CsCdP (space group P4/nmm) by r2SCANh → theoretical band gap 1.18 eV
CH4 (space group I-43m) by rev-vdW-DF2 (remark: doubtful: two programs disagree under rev-vdW-DF2) → theoretical band gap 7.58 eV
Ba$_{2}$HfS$_{2}$Se$_{2}$ (space group I4/mmm, no. 139), ε$_{biax}$ = +2.4% in the (001) plane by HSE06 → theoretical band gap 1.42 eV
MgAu5As (space group P4/mmm) by HSE06 → theoretical band gap 0.00 eV
K$_{2}$SnH$_{6}$ (space group Fm$\bar{3}$m, no. 225) by r2SCAN → theoretical band gap 1.69 eV
ThCdNAs (space group R-3m) by HSE06 → theoretical band gap 1.14 eV
Cd$_{2}$Hg$_{2}$ZnTe$_{5}$ (space group Imm2, no. 44) by AM05+U (remark: doubtful: the gap is so narrow that the bands may be crossed or inverted) → theoretical band gap 0.07 eV
TaNiGa (space group P$\bar{6}$2m, no. 189) by HSE06 → theoretical band gap 0.00 eV
ordered Mg$_{0.5}$Cd$_{0.5}$Te (space group P$\bar{4}$m2, no. 115), ε$_{biax}$ = +1.2% in the (001) plane by HSE06 → theoretical band gap 2.25 eV
CaZn$_{2}$GeSi (space group I$\bar{4}$m2, no. 119) by r2SCAN → theoretical band gap 0.00 eV
GeSi6C (space group R3m), +1.6% uniaxial strain along [1-100] by AM05 → theoretical band gap 0.00 eV
ordered WS$_{1.25}$Se$_{0.75}$ (space group P3m1, no. 156) by HSE06+D3(BJ) → theoretical band gap 1.07 eV
SrAuAs (space group Cmcm, no. 63) by HSE06 → theoretical band gap 0.00 eV
BaScSiF (space group P4/nmm, no. 129), ε$_{biax}$ = +1.5% in the (100) plane by GW (G₀W₀@r2SCAN) → theoretical band gap 1.67 eV
KRhSe$_{2}$ (space group R3m, no. 160), ε$_{biax}$ = -1.5% in the (0001) plane by HSE12 (remark: doubtful: the k-points may have missed a band edge, or a crossing of bands) → theoretical band gap 2.07 eV
InGa4Sb5 (space group Imm2) by HSE06 → theoretical band gap 0.56 eV
NaSbSSe (space group R3m, no. 160), with the lattice vectors of NaIrSSe by HSE06 → theoretical band gap 1.02 eV
ScBS$_{3}$ (space group C2/m, no. 12) by HSE06 → theoretical band gap 2.00 eV
KScIn$_{2}$Br$_{6}$ (space group R3, no. 146) by HISS+SOC → theoretical band gap 4.03 eV
CaMgAg (space group I4mm, no. 107) by PBEsol → theoretical band gap 0.00 eV
CsKAgSb (space group P2$_{1}$/m, no. 11) by DD-PBE0 → theoretical band gap 1.72 eV
GeN$_{2}$ (space group Pa$\bar{3}$, no. 205), with the lattice vectors of SiN$_{2}$ by PBEsol → theoretical band gap 4.00 eV
Co$_{2}$NbSi$_{2}$ (space group I4/mmm, no. 139), (100)-plane biaxial strain: +2.4%, cell clamped out of plane by mBEEF → theoretical band gap 0.00 eV
pyrochlore Lu$_{2}$Zr$_{2}$O$_{7}$ by PBEsol → theoretical band gap 2.20 eV
Na$_{2}$GaAlO$_{4}$ (space group I$\bar{4}$, no. 82) by M06 → theoretical band gap 6.09 eV
Zr3Ti2NbN6 (space group P3m1) by HSEsol → theoretical band gap 0.00 eV
YAl3 (space group R-3m) by HSE06 → theoretical band gap 0.00 eV
LiTaO$_{3}$ (space group Pm$\bar{3}$m, no. 221) by r2SCAN → theoretical band gap 2.86 eV; vs measured: LiTaO3 (R3c): band gap 4.8 eV (powder, UV-vis diffuse reflectance)
TaRuCo (space group P6$_{3}$/mmc, no. 194), P = 3 GPa by SG4 → theoretical band gap 0.00 eV
Sn$_{3}$ZnO$_{4}$ (space group Amm2, no. 38), ε$_{biax}$ = -2% in the (001) plane by HSE06+D3 → theoretical band gap 1.12 eV
Rb$_{2}$SeBr$_{6}$ (space group Fm$\bar{3}$m, no. 225), with the lattice vectors of Rb$_{2}$SeCl$_{6}$ by HSEsol → theoretical band gap 2.21 eV
Ag$_{5}$Al (space group P4/mmm, no. 123), -1.5% [100] uniaxial strain by r2SCAN → theoretical band gap 0.00 eV